DFT results

We ran SevenNet-l3i5 (machine-learned potential) on the strontium zirconium ruthenium oxide Sr2ZrRuO6 [I4/m] and found that its lowest optical phonon frequency at Γ (imaginary shown as negative) is -51.47 cm^-1. When the lanthanum scandium hafnium oxide LaScHf2O7 [Immm] (C2 order with 67% unlike pairs) is calculated with revPBE (remark: doubtful: the cells may differ in a second way, such as a distortion that only some of them made, so their differences needn't come from the stated change), the volume per atom is 13.2 Å³ per atom. When the Ni-Cu-Sn compound NiCuSn2 [Pnnm] is calculated with LDA, the density of states within about 0.2 eV of the Fermi energy is 0.436 states/eV per atom. We ran PET-OMAD-S (machine-learned potential) on the cesium barium lead chloride Cs2BaPbCl6 [P4/mmm] and found that its formation energy from the elements is -1.90 eV/atom. When O7Si2Y2 [P2_1/m] (-1% uniaxial strain along [100]) is calculated with PBEsol, the electron effective mass is 0.48 m0. When the indium gallium aluminum antimonide InGaAlSb3 [Imm2] (+1% biaxial strain in the (100) plane) is calculated with PBE, the strain energy is 1.521 meV atom⁻¹ and the avg. in-plane stress (+ = tension) is 0.825 GPa. When the indium gold oxide InAu3O2 [Pmma] (+1.5% uniaxial strain along [001]) is calculated with PBEsol, the volume per atom is 18.7 Å³ per atom. When the zirconium tantalum carbide ZrTa2C3 [C2/m] (C2/m order) is calculated with r2SCAN (remark: doubtful: it includes the strain energy of another functional's geometry), the formation energy from the elements is -0.88 eV/atom. When Ti2S3O [Amm2] (-0.8% uniaxial strain along [010]) is calculated with PBEsol, the N(EF) is 0.070 states/eV per atom, the strain energy is 0.701 meV atom⁻¹ and the σ_uniaxial (tensile > 0) is -1.631 GPa. When the strontium chromium oxide Sr4Cr2O7 [Cmce] is calculated with PBE+U, the lattice parameter a is 13.04 angstrom, the lattice parameter b is 5.534 angstrom and the c-axis length is 10.67 angstrom. We ran LDA on BiIn2Sb [P4mm] (+2.4% biaxial strain in the (110) plane) and found that its volume per atom is 29.1 Å³ per atom. When the tantalum vanadium molybdenum silicide TaVMoSi6 [P2] is calculated with PBE, the lattice parameter a is 4.672 angstrom, the lattice parameter b is 6.488 angstrom, the c-axis length is 4.681 angstrom, the calculated density is 6.674 g/cc, the ⟨dNN⟩ is 2.519 angstrom and the interaxial angle β in the conventional cell is 119.5 degrees. When the yttrium scandium oxide YScO3 [Pm-3m] is calculated with r2SCAN, the calculated minimum direct band gap is 2.853 eV. We ran MEAM (force field) on Fe3Ni2 [C2/m] (-1.5% uniaxial strain along [001]) and found that its volume per atom is 11.5 Å³ per atom. When the bismuth titanium oxide Bi4Ti3O12 [C2/m] (at 8 GPa) is calculated with PET-MAD-S 1.6 (machine-learned potential), the volume per atom is 12.0 Å³ per atom. As measured, Bi4Ti3O12 (Fmmm) at ambient pressure has a volume of 12.97 Å³/atom (diffraction). When the molybdenum tin sulfide Mo3SnS8 [Imm2] (+1.5% biaxial strain in the (010) plane) is calculated with PBE+D3(BJ), the calculated E_gap is 0.00 eV. When the sodium scandium fluoride NaScF4 [P-6] (+1% biaxial strain in the (11-20) plane) is calculated with PET-OMat-S (machine-learned potential), the strain energy is 0.871 meV atom⁻¹ and the avg. in-plane stress (+ = tension) is 1.248 GPa. When the lithium arsenide LiAs [P4/mmm] is calculated with PET-MAD-S 1.6 (machine-learned potential), the K0 is 55 GPa. When La2Sc2SnSi [I4mm] is calculated with PBEsol, the calculated E_gap is 0.00 eV. We ran rSCAN on tausonite (O3SrTi) (remark: doubtful) and found that its hole effective mass (harmonic mean over directions) is 1.158 m0. When CsCl-type HfPt is calculated with LDA, the elastic constant C44 is 51.59 GPa, the νH is 0.430, the isotropic aggregate VP is 3.734 km s⁻¹, the polycrystalline shear wave velocity is 1.312 km s⁻¹ and the Debye temperature ΘD from the average sound velocity is 171.2 K. When Ga2BP3 [Imm2] is calculated with r2SCAN, the volume per atom is 17.1 Å³ per atom. We ran PBE on HfO4Si [F-43m] (-1% biaxial strain in the (111) plane) (remark: doubtful) and found that its hole effective mass (harmonic mean over directions) is 2.012 m0. When CrNbO4 [I41md] is calculated with PBE+U, the volume per atom is 11.4 Å³ per atom. When the magnesium antimonide Mg3Sb2 [P-3m1] is calculated with SevenNet-0 (machine-learned potential), the polycrystalline shear modulus in the Voigt-Reuss-Hill approximation is 15.16 GPa, the Young's modulus E in the Hill approximation is 40.43 GPa, the elastic constant C11 is 59.83 GPa, the elastic constant C12 is 35.17 GPa, the elastic constant C13 is 28.71 GPa and the elastic constant C33 is 60.36 GPa. Experimentally, it has a shear modulus of 15.7 GPa (resonant ultrasound spectroscopy) and a Young's modulus of 41 GPa (approximate value). When the cesium indium aluminum hydride Cs2InAlH6 [Fm-3m] is calculated with LDA (VWN), the calculated minimum direct band gap is 1.081 eV. We ran PET-OMAD-S (machine-learned potential) on alpha-GeTe and found that its lowest optical phonon frequency at Γ (imaginary shown as negative) is 73.93 cm^-1. We ran TPSS on CN2Zr3 [C2/m] (C2/m order with 44% unlike pairs) and found that its density of states within about 0.4 eV of the Fermi energy is 0.282 states/eV per atom. When MnFeGe2 [P21] (+1.6% uniaxial strain along [100]) is calculated with PET-OMat-S (machine-learned potential), the strain energy is 1.703 meV atom⁻¹ and the σ_uniaxial (tensile > 0) is 2.552 GPa. When the lead ruthenium oxide PbRuO3 [Pm-3m] (at 2.5 GPa) is calculated with PBE, the calculated E_gap is 0.00 eV. We ran WC on the copper gallium indium oxide Cu2GaInO4 [P-3m1] and found that its calculated E_gap is 0.44 eV. We ran LDA on a sheet of Ge2Se3S and found that its density of states within about 0.2 eV of the Fermi energy is 0.227 states/eV per atom.